| formula | symmetry | system | functional | remark | ionization potential (IP) [eV] | measured |
|---|---|---|---|---|---|---|
| alpha-cristobalite SiO2 | - | (100) slab, 5.0 Å thick layer | PBE | - | 8.82 | SiO2 (amorphous): ionisation energy 9.4 eV |
| YOI | #129 | 2D sheet, 2L | vdW-DF-C09 | - | 6.30 | - |
| ordered W0.5Mo0.5STe | #8 | 2D sheet, 2L | r2SCAN+rVV10 | - | 5.18 | - |
| InP | - | (110) slab, 12.6 Å thick layer | RPBE+D3(BJ) | - | 5.25 | ionisation energy 5.85 eV ((110) face, photoemission) |
| GeSb2SeTe3 | #160 | 2D sheet, 2L | r²SCAN | doubtful | 5.20 | - |
| AlSb | - | slab cut parallel to the (110) plane, ~9 Å thick, outermost Sb replaced by As | PBE | - | 5.00 | - |
| zinc-blende GaBi | F-43m | (110) surface, 11.2 Å film | r2SCAN+rVV10 | - | 4.15 | - |
| ordered Ge0.5Si0.5O2 | #14 | (010) slab, 4.4 Å thick layer | HSE06@PBE | - | 10.04 | - |
| TiSnS4 | #74 | (110) slab, 5.1 Å thick layer | PBE | - | 6.05 | - |
| InGaSeTe | R3m | sheet, 3 layers | optB88-vdW | doubtful | 4.92 | - |
| ZnSiS3 | #9 | (010) slab, 16.7 Å thick layer | PBEsol | - | 6.00 | - |
| InGaAlP3 | #156 | (11-20) slab, 4.0 Å thick layer | PBE | - | 5.60 | - |
| LuNbO4 | #13 | (001) slab, 5.2 Å thick layer | PBEsol | - | 7.34 | - |
| rock-salt SrSe | Fm-3m | (110) surface, 13.2 Å film | PBEsol | - | 4.16 | - |
| ordered CuGa0.5Al0.5O2 | #164 | (10-10) slab, 10.1 Å thick layer | LDA | - | 5.32 | - |
| Zr2Rh2BiSb | #160 | (11-20) slab, 9.0 Å thick layer | PBE | - | 3.98 | - |